First-principles data

Within DFT-HSE06, monoclinic PbCd$_{3}$S$_{4}$ in Cm, #8 is found to have a calculated smallest direct gap of 2.773 eV.
rhombohedral MgTe in R3m, #160 was studied in DFT-HSE06, where its calculated smallest direct gap equals 3.283 eV. Experimentally, MgTe (zincblende, F-43m) has a band gap of 3.4 eV (direct, low temperature).
Within DFT-PBEsol, Zr2Te3SeCl4 in Cm (+4.5% shear strain between [100] and [010]) (remark: doubtful: it relaxed to a cell whose proportions differ from the given one's by over 8%) is found to have a calculated smallest direct gap of 0.514 eV.
orthorhombic Sr$_{2}$ZnO$_{3}$ in Immm, #71 (keeping the Ca$_{2}$ZnO$_{3}$ lattice) was studied in DFT (LDA), where its calculated smallest direct gap equals 3.270 eV.
Within DFT-PBEsol, orthorhombic BaY$_{2}$S$_{2}$Se$_{2}$ in Cccm, #66 is found to have a calculated smallest direct gap of 2.045 eV.
orthorhombic LaYO$_{3}$ (+2.4% equibiaxial strain in (001)) was studied in DD-r2SCANH, where its calculated smallest direct gap equals 7.339 eV.
Within DFT-HSE06, orthorhombic MgPbAsP in I2$_{1}$2$_{1}$2$_{1}$, #24 is found to have a calculated smallest direct gap of 0.759 eV.
Within HISS, tetragonal Zn$_{2}$SnSiAs$_{4}$ in I$\bar{4}$2m, #121 (+1.6% equibiaxial strain in (001)) is found to have a calculated smallest direct gap of 1.033 eV, an energy relative to the unstrained cell of 4.364 meV/atom and a mean in-plane stress, positive in tension of 1.864 GPa.
trigonal Mg$_{2}$CdZn$_{3}$Te$_{6}$ in P3m1, #156 (+2.4% equibiaxial strain in (0001)) was studied in evGW0@r2SCAN, where its calculated smallest direct gap equals 2.323 eV.
KAuSe2 in P4/mbm (-1% biaxial strain in the (100) plane) was studied in BEEF-vdW, where its calculated smallest direct gap equals 1.095 eV.
Within DFT-HSE06, orthorhombic GaAlB$_{2}$N$_{4}$ in Amm2, #38 is found to have a calculated smallest direct gap of 4.481 eV.
chalcopyrite AgGaSe$_{2}$ (at 3 GPa) was studied in DFT-HSE06, where its calculated smallest direct gap equals 1.520 eV. Measurements on AgGaSe2 (I-42d) at ambient pressure find a band gap of 1.77 eV (optical transmission edge).
monoclinic LuH$_{2}$Se$_{2}$Cl in P2$_{1}$/m, #11 was studied in DFT-HSE06, where its calculated smallest direct gap equals 2.756 eV.
Within M08-HX, NaMgSb in F-43m is found to have a calculated smallest direct gap of 3.913 eV.
Within rSCAN, NaCl-type GaN (+2% strain along [001], no Poisson relaxation) is found to have a calculated smallest direct gap of 2.848 eV. In experiments on unstrained GaN (2H, P63mc), the band gap is 3.39 eV (300 K).
Within r2SCANh, rhombohedral Li$_{4}$CaP$_{2}$ in R$\bar{3}$m, #166 is found to have a calculated smallest direct gap of 2.978 eV.